Simulation summary

In experiments on unstrained ZnS (P63mc), the volume is 19.81 Å³/atom (diffraction).
Task: estimate the Stillinger-Weber (force field) result for hexagonal zinc sulphide (+0.75% uniaxial deformation along [1-100]).
Answer: atomic volume 20 Å^3/atom

Q: What does r2SCAN give for Pd3PtAu2In6 (space group Immm, No. 71)?
A: The atomic volume is 18 Å^3/atom.

Task: estimate the PET-OMat-S (machine-learned potential) result for RhAu (space group Fddd, No. 70).
Answer: atomic volume 16 Å^3/atom

As measured, OsB2 (Pmmn) has a volume of 9.14 Å³/atom (diffraction).
Task: estimate the PET-OMAD-S (machine-learned potential) result for OsB2 (space group P63/mmc).
Answer: atomic volume 9 Å^3/atom

Q: What does PBEsol give for RbNaMgO2 (space group C2/c, No. 15)?
A: The atomic volume is 16 Å^3/atom.

Q: What does LDA give for KAgO2 (space group C2/c)?
A: The atomic volume is 18 Å^3/atom.

Task: estimate the HSE06 result for ScPtP (space group P-6m2, No. 187).
Answer: atomic volume 17 Å^3/atom

Task: estimate the HSE06 result for titanium orthosilicate (space group C2221, No. 20).
Answer: atomic volume 20 Å^3/atom